{"compound": "Sr3Fe2O5", "space_group": "Immm", "system": "at 2 GPa", "method": "HSE06 hybrid DFT", "magnetic moment per atom [μB/atom]": 0.80}
{"compound": "ordered Ta0.5Nb2.5In", "space_group": "I4/mmm", "method": "r²SCAN+SOC", "volume [Å³/atom]": 18.8}
{"compound": "Ca4 Nb2 O9", "space_group": "P6_3/m", "method": "GGA-PBEsol", "bulk elastic modulus [GPa]": 105}
{"compound": "Cu3 Mg2 P1", "space_group": "R-3m", "method": "r²SCAN+D3(BJ)-ATM", "electronic DOS in a window of about ±0.2 eV centered on the Fermi energy [states/eV per atom]": 0.240}
{"compound": "Mg4 Rb1 Sr1", "space_group": "F-43m", "method": "mBEEF", "remark": "doubtful", "electronic DOS in a window of about ±0.2 eV centered on the Fermi energy [states/eV per atom]": 0.786}
{"compound": "Ba2 N1", "space_group": "P4/nmm", "system": "on the lattice of Ba2O", "method": "PBEsol+D3(BJ)", "electronic DOS in a window of about ±0.2 eV centered on the Fermi energy [states/eV per atom]": 0.742}
{"compound": "O4 Sn1 Zr1", "space_group": "Cmmm", "method": "HLE17", "calculated direct gap E_g,dir [eV]": 2.624}
{"compound": "BeO", "space_group": "I4/m", "method": "GGA-PBEsol", "volume [Å³/atom]": 8.0, "expt.": "BeO (P63mc): volume = 6.90 Å³/atom (diffraction)"}